{"compound": "monoclinic tantalum(V) oxide", "space_group": "Cm, No. 8", "system": "shear strain of +3% between the [100] and [010] directions", "method": "r2SCAN meta-GGA", "energy difference ΔE with respect to the unstrained lattice [meV/atom]": 2.246, "τ [GPa]": 1.839}
{"compound": "rhombohedral Fe₂YLaO₆", "space_group": "R32, No. 155", "method": "DFT (PBE)", "density of states within about 0.2 eV of the Fermi energy [states/eV per atom]": 0.590, "near-E_F spin polarization [%]": -67.95, "maximum atom-resolved spin moment [Bohr magnetons]": 2.753}
{"compound": "rhombohedral AlInNSb", "space_group": "R3m, No. 160", "system": "shear strain of +3% between the [0001] and [11̄00] directions", "method": "DFT (PBE)", "density of states within about 0.2 eV of the Fermi energy [states/eV per atom]": 0.246, "energy difference ΔE with respect to the unstrained lattice [meV/atom]": 1.363, "τ [GPa]": 0.652}
{"compound": "orthorhombic ordered Sn₀.₅Ge₀.₅Se", "space_group": "Pmc2₁, No. 26", "system": "under uniaxial strain of +2% in the [100] direction, other dimensions fixed", "method": "rev-vdW-DF2", "m_e* [mₑ]": 0.34}
{"compound": "monoclinic Hf₃Si₃N₈", "space_group": "C2, No. 5", "method": "DFT (PBEsol)", "enthalpy of formation [eV atom⁻¹]": -1.33}
{"compound": "TiYAl2O6", "space_group": "P-3m1", "method": "PW91", "near-E_F spin polarization [%]": 100, "maximum atom-resolved spin moment [Bohr magnetons]": 0.837}
{"compound": "monoclinic Ge₂BiSbTeSe₄", "space_group": "Cm, No. 8", "method": "HSE06@PBE", "computed band gap [eV]": 0.31}
{"compound": "lonsdaleite (carbon)", "method": "DFT-LDA", "volume [Å3/atom]": 5.5, "experiment": "volume = 5.66 Å³/atom (diffraction)"}
{"compound": "cubic NiAu₃", "space_group": "Pm3̄m, No. 221", "system": "lattice fixed to that of Pt₃Ni", "method": "DFT (PBE)", "average Fermi velocity [10⁵ m/s]": 5.514, "maximum atom-resolved spin moment [Bohr magnetons]": 0.000}
{"compound": "cubic CoRe₂Si", "space_group": "F4̄3m, No. 216", "system": "lattice fixed to that of Mn₂CoSi", "method": "DFT (PBE)", "maximum atom-resolved spin moment [Bohr magnetons]": 1.049}
{"compound": "cubic caesium lead bromide", "method": "SCAN", "enthalpy of formation [eV atom⁻¹]": -1.55}
{"compound": "monoclinic RePdSe₂Te₂", "space_group": "Pm, No. 6", "method": "r2SCAN+rVV10", "enthalpy of formation [eV atom⁻¹]": -0.11}
{"compound": "Pb2TiSnO6", "space_group": "P4/mmm", "system": "on the lattice of Ca2TiSnO6", "method": "DFT (PBE)", "computed direct band gap [eV]": 1.832}
{"compound": "rhombohedral FeAlBi₂O₆", "space_group": "R3, No. 146", "method": "MACE-MPA-0 (machine-learned potential)", "remark": "not the ground state", "volume [Å3/atom]": 12.4}
{"compound": "orthorhombic ordered NiGe₀.₅Si₀.₅", "space_group": "Pmn2₁, No. 31", "system": "(001)-plane biaxial strain: +1%", "method": "DFT (PBEsol)", "maximum first-shell bond length around silicon [Å]": 2.404, "strain perpendicular to the (001) plane [%]": -0.999}
{"compound": "tetragonal ordered GaP₀.₅As₀.₅", "space_group": "P4̄m2, No. 115", "system": "lattice fixed to that of In₂PAs", "method": "GFN1-xTB (tight binding)", "isotropic shear modulus μ (Hill approximation) [GPa]": 25.42, "E_Hill [GPa]": 58.37, "C11 [GPa]": 63.70, "C12 [GPa]": 6.85, "C13 [GPa]": 12.75, "C33 [GPa]": 56.65}
{"compound": "olivine LiFeAsO4", "space_group": "Pnma", "method": "DFT (PBEsol)", "volumetric mass density [g/cm^3]": 4.336, "average distance from each atom to its closest neighbor [Å]": 1.826, "unit-cell edge length a [Å]": 10.49, "unit cell dimension b [Å]": 6.019, "cell parameter along the c axis [Å]": 4.894, "mean bond length between the As site and its 4 nearest neighbours [Å]": 1.743}
{"compound": "Cr3NbN4", "space_group": "P4/mmm", "system": "on the lattice of Ti3NbN4", "method": "DFT (PBE)", "remark": "doubtful", "magnetic moment per atom [μB per atom]": 0.66}
{"compound": "NaMgAlS3", "space_group": "C2/c", "method": "r2SCAN meta-GGA", "average first-shell bond length around the S site [Å]": 2.166}
{"compound": "trigonal Sn₃SSe₂", "space_group": "P3̄m1, No. 164", "method": "DFT (PBEsol)", "volumetric mass density [g/cm^3]": 6.703, "average distance from each atom to its closest neighbor [Å]": 2.910, "unit-cell edge length a [Å]": 5.111, "cell parameter along the c axis [Å]": 5.981, "average first-shell bond length around the Sn site [Å]": 3.239}
{"compound": "ZnO", "space_group": "P42/mnm", "system": "+1% biaxial strain in the (001) plane", "method": "vdW-DF-cx", "volume [Å3/atom]": 12.7, "experiment": "unstrained ZnO (P63mc): volume = 11.90 Å³/atom (298 K, diffraction)"}
{"compound": "trigonal Sr₂H₃I", "space_group": "P3̄m1, No. 164", "system": "under uniaxial strain of +2% in the [11̄00] direction, other dimensions fixed", "method": "HSE06@PBE", "computed band gap [eV]": 3.04}
{"compound": "hexagonal dicalcium silicide", "space_group": "P6₃/mmc, No. 194", "method": "MACE-MPA-0 (machine-learned potential)", "volume [Å3/atom]": 26.3}
{"compound": "C14 YOs2", "space_group": "P63/mmc", "system": "-1.5% biaxial strain in the (0001) plane", "method": "PET-OMAD-S (machine-learned potential)", "energy difference ΔE with respect to the unstrained lattice [meV/atom]": 6.878, "mean biaxial stress (tension positive) [GPa]": -4.448}
{"compound": "trigonal FeMgNaF₆", "space_group": "P3̄1c, No. 163", "method": "PBE+U", "magnetic moment per atom [μB per atom]": 0.00}
{"compound": "GeSi3O8", "space_group": "C2", "system": "-0.8% biaxial strain in the (001) plane", "method": "DFT-LDA", "maximum first-shell bond length around silicon [Å]": 1.620, "strain perpendicular to the (001) plane [%]": -0.088}
{"compound": "tetragonal TiPbO₂S", "space_group": "P4/mmm, No. 123", "method": "DFT (PBE)", "remark": "doubtful: the gap is so narrow that the bands may be inverted", "hole effective mass m_h* harmonically averaged over directions [mₑ]": 0.153}
{"compound": "hexagonal GaTlSSe", "space_group": "P6̄m2, No. 187", "method": "r2SCAN+D4", "hole effective mass m_h* harmonically averaged over directions [mₑ]": 0.332}
{"compound": "tetragonal bismuth oxysulphide", "space_group": "I4/mmm, No. 139", "system": "lattice fixed to that of Bi₂O₂Se", "method": "HSE06+D3(BJ)", "computed direct band gap [eV]": 2.311}
{"compound": "ReVS₄", "system": "2D sheet, in-plane ε_xx = ε_yy = -2%", "method": "DFT (PBEsol)", "E_vac − E_VBM [eV]": 5.70}
{"compound": "monoclinic Au₂Ga₂SbBi₃", "space_group": "Pm, No. 6", "method": "optB88-vdW", "volume [Å3/atom]": 27.2}
{"compound": "ordered GeS₀.₅Se₀.₅", "system": "2D sheet, in-plane ε_xx = ε_yy = -1%", "method": "HSE06@PBE", "remark": "doubtful: the step to a band edge, which was taken from another method's bands, may not hold here", "E_vac − E_VBM [eV]": 4.26}